DFT results

| Formula | Space group | System | observed | Method | Result |
|---|---|---|---|---|---|
| La2 Mg1 O6 Si1 | I4/m, tetragonal | - | - | r²SCAN | calculated smallest direct gap 4.147 eV |
| magnesium metagermanate | R32, rhombohedral | - | MgGeO3 (Pbca): optical gap 5.68 eV (polycrystal, 295 K, diffuse reflectance) | HSEsol | calculated smallest direct gap 4.930 eV |
| gamma′-gallium selenide | - | -4.5% biaxial strain in the (0001) plane, other dimensions held | unstrained GaSe (hexagonal layered): smallest direct gap 2.2 eV | HSE06+D3 | calculated smallest direct gap 2.850 eV; energy relative to the unstrained cell 42.64 meV/atom; mean in-plane stress, positive in tension -6.590 GPa |
| Bi1 In1 O8 Ta2 | P-1, triclinic | +1.6% biaxial strain in the (001) plane | - | HSE | calculated smallest direct gap 4.412 eV; energy relative to the unstrained cell 4.917 meV/atom; mean in-plane stress, positive in tension 3.715 GPa |
| BaSbO3 | R-3 | - | BaSbO3 (breathing-distorted cubic perovskite, Fm-3m): smallest direct gap 2.54 eV (powder, 300 K, diffuse reflectance spectroscopy) | vdW-DF2 | calculated smallest direct gap 1.566 eV |
| NaAlAsH | P63mc | +2% uniaxial strain along [11-20] | - | GW (G₀W₀@r²SCAN) | calculated smallest direct gap 3.665 eV |
| Ag2HfWO6 | R-3 | - | - | HSE | calculated smallest direct gap 3.214 eV; hole mass (harmonic mean over directions) 2.096 m_e; shear modulus (Hill average) 79.00 GPa; Young's modulus (Hill average) 205.9 GPa; elastic constant C11 285.2 GPa; elastic constant C12 97.63 GPa |
| Rb2ZnO2 | I4/mmm | - | - | GGA-PBEsol | calculated smallest direct gap 1.982 eV |
| N2 S1 Ti2 | I4/mmm, tetragonal | - | - | LC-ωPBE | calculated smallest direct gap 6.040 eV |
| Ca1 O6 Pt1 W1 | P312, trigonal | - | - | r²SCAN | calculated smallest direct gap 2.405 eV |
| Ag1 Cu1 Rb2 Se4 Zn2 | C2/m, monoclinic | -2.4% uniaxial strain along [100], other dimensions held | - | DD-r²SCANH | calculated smallest direct gap 3.423 eV |
| ordered Mg0.4Hg0.2Zn0.4Te | R3m, rhombohedral | - | - | DD-r²SCANH | calculated smallest direct gap 1.746 eV |
| Cl6 Cs2 In1 Li1 | P-3m1, trigonal | - | - | r²SCAN-L | calculated smallest direct gap 3.924 eV |
| antimony(III) oxyfluoride | Pna21, orthorhombic | - | - | revPBE0 | calculated smallest direct gap 5.798 eV |
| InAlN2 | R3m | - | Al0.5In0.5N (alloy, wurtzite, P63mc): optical gap 2.56 eV (film, sputtered on sapphire, degenerate n-type 10^20-10^21 cm-3, Burstein-Moss shifted) | B3PW91 | calculated smallest direct gap 2.293 eV |
| K2PbSe2O8 | R-3m | -1.6% biaxial strain in the (11-20) plane | - | HSE | calculated smallest direct gap 5.699 eV |